DFT results

La3Ga (No. 221), (111)-oriented surface, 11.4 Å thick film by LDA (VWN) → density of states within about 0.2 eV of the Fermi energy 1.254 states/eV per atom
body-centered tetragonal In by GGA-PBEsol → V/N 25.8 Å^3/atom [observed: volume 26.02 Å³/atom (diffraction)]
CdHgZnS3 (No. 44), (010)-oriented surface, 5.9 Å thick film by PBE+D3(BJ) (remark: doubtful: it includes the strain energy of another functional's geometry) → E_surf 0.65 J/m2
ordered Sb2Se1.5Te1.5 (No. 2), H_i^{0}, pure-element reservoirs, 30-atom supercell by r2SCAN+D3(BJ) (remark: doubtful) → energy of formation 1.00 eV